PET-OMat-S (machine-learned potential) gives MnGa2SbO8 (space group No. 65) (at 10 GPa) a cell volume per atom of 10 Å^3/atom.
PET-MAD-S 1.6+D3(BJ) (machine-learned potential) gives Mg2SnSe4 (space group No. 121) a cell volume per atom of 28 Å^3/atom.
r²SCAN predicts that ZrTi6Sn4 (space group No. 166) ((0001) biaxial strain, ε = +1%) has a cell volume per atom of 20 Å^3/atom.
rev-vdW-DF2 gives Ti3S2Se2Te2 (space group No. 156) a cell volume per atom of 23 Å^3/atom.
PET-OMat-S (machine-learned potential) predicts that Sr2LuBiO6 (space group No. 12) ((010) biaxial strain, ε = +0.8%) has a cell volume per atom of 15 Å^3/atom.
r²SCAN gives La6Co2Mn (space group P-31m) a cell volume per atom of 30 Å^3/atom.
r2SCAN+rVV10 gives C9H6FeO8 (space group No. 2) (at 1.5 GPa) a cell volume per atom of 10 Å^3/atom. When C9H6FeO8 (P-1) at ambient pressure is measured, the volume is 11.81 Å³/atom (100 K, diffraction).
r2SCAN+rVV10 predicts that ZrTaSnS6 (space group No. 8) has a cell volume per atom of 22 Å^3/atom.